formula  space group  theory  result  experimental value
SrAg5Ga  I-4m2  SevenNet-l3i5 (machine-learned potential)  shear modulus (Hill average) 12.77 GPa; Young's modulus (Hill average) 35.92 GPa; elastic constant C11 70.62 GPa; elastic constant C12 63.85 GPa; elastic constant C13 48.49 GPa; elastic constant C33 117.0 GPa  -
CsRb2RhF6  R-3, rhombohedral  GGA-PBEsol  shear modulus (Hill average) 8.03 GPa; Young's modulus (Hill average) 22.11 GPa; elastic constant C11 51.14 GPa; elastic constant C12 29.17 GPa; elastic constant C13 19.14 GPa; elastic constant C33 38.49 GPa  -
Ba2Au2In  Immm, orthorhombic  PET-MAD-S 1.6 (machine-learned potential)  shear modulus (Hill average) 16.13 GPa; Young's modulus (Hill average) 42.51 GPa; Poisson's ratio (Hill average) 0.318; longitudinal speed of sound in a polycrystal 2.675 km/s; transverse speed of sound in a polycrystal 1.383 km/s; elastic Debye temperature 147.0 K  -
MoPt2Ag  P4/mmm, tetragonal  MACE-MPA-0 (machine-learned potential)  shear modulus (Hill average) 67.85 GPa; Young's modulus (Hill average) 180.2 GPa; elastic constant C11 308.0 GPa; elastic constant C12 99.97 GPa; elastic constant C13 132.7 GPa; elastic constant C33 231.3 GPa  -
Rb3ScBr6  R-3, rhombohedral  SevenNet-0 (machine-learned potential)  shear modulus (Hill average) 4.91 GPa; Young's modulus (Hill average) 13.21 GPa; elastic constant C11 19.95 GPa; elastic constant C12 11.96 GPa; elastic constant C13 9.48 GPa; elastic constant C33 26.08 GPa  -
ScCoAl5  P4/mmm, tetragonal  MACE-MPA-0 (machine-learned potential)  shear modulus (Hill average) 72.28 GPa; Young's modulus (Hill average) 178.5 GPa; elastic constant C11 202.9 GPa; elastic constant C12 57.69 GPa; elastic constant C13 73.30 GPa; elastic constant C33 195.3 GPa  -
CdTe  Cmc21, orthorhombic  r²SCAN  shear modulus (Hill average) 13.69 GPa; Young's modulus (Hill average) 36.91 GPa; Poisson's ratio (Hill average) 0.348; longitudinal speed of sound in a polycrystal 3.224 km/s; transverse speed of sound in a polycrystal 1.557 km/s; elastic Debye temperature 158.8 K  CdTe (F-43m): shear modulus = 13.9 GPa (polycrystal), Young's modulus = 36.5 GPa, longitudinal speed of sound = 3.08 km/s, Debye temperature = 161 K (calorimetric, low-temperature heat capacity); CdTe (zincblende, F-43m): Poisson's ratio = 0.41, transverse speed of sound = 1.7 km/s (300 K)
Ga2B2AsP3  Pm, monoclinic  SevenNet-l3i5 (machine-learned potential)  shear modulus (Hill average) 53.39 GPa; Young's modulus (Hill average) 136.9 GPa; Poisson's ratio (Hill average) 0.282; Vickers hardness (empirical estimate) 8.061 GPa; longitudinal speed of sound in a polycrystal 6.445 km/s; transverse speed of sound in a polycrystal 3.551 km/s  -
Ti2Ru2C3N  Cmmm  PET-MAD-S 1.6 (machine-learned potential)  shear modulus (Hill average) 113.5 GPa; Young's modulus (Hill average) 295.4 GPa; Poisson's ratio (Hill average) 0.301; longitudinal speed of sound in a polycrystal 7.463 km/s; transverse speed of sound in a polycrystal 3.979 km/s; elastic Debye temperature 612.8 K  -
V2Ni5Pd  I4/mmm, tetragonal  PET-OMat-S (machine-learned potential)  shear modulus (Hill average) 86.76 GPa; Young's modulus (Hill average) 227.1 GPa; highest zone-centre vibration of the computed cell 285.3 cm⁻¹; energy of mixing from VPd3 and VNi3 in the Pm-3m structure 37.02 meV/atom; Poisson's ratio (Hill average) 0.309; longitudinal speed of sound in a polycrystal 5.994 km/s  -
Na2TlPS4  I-42m, tetragonal  PET-OMat-S (machine-learned potential)  shear modulus (Hill average) 5.78 GPa; Young's modulus (Hill average) 16.08 GPa; elastic constant C11 46.18 GPa; elastic constant C12 16.93 GPa; elastic constant C13 17.56 GPa; elastic constant C33 28.59 GPa  -
Cs2Rb3AgO2Te  Pmm2, orthorhombic  GGA-PBEsol  shear modulus (Hill average) 8.65 GPa; Young's modulus (Hill average) 22.82 GPa; highest zone-centre vibration of the computed cell 526.8 cm⁻¹; energy of mixing from Cs5AgO2Te and Rb5AgO2Te in the P4/mmm structure 2.714 meV/atom; Poisson's ratio (Hill average) 0.318; longitudinal speed of sound in a polycrystal 2.794 km/s  -